How well do first-principles methods describe tetradymite-type Hf2PTe2 (R-3m)?

### Lattice constant a
| source | value | notes |
|---|---|---|
| lab | 3.795 Å | powder X-ray diffraction |
| r²SCAN+D3(BJ) | 3.8 Å | calculated |

### Lattice constant c
| source | value | notes |
|---|---|---|
| lab | 29.14 Å | powder X-ray diffraction |
| r²SCAN+D3(BJ) | 29.54 Å | calculated |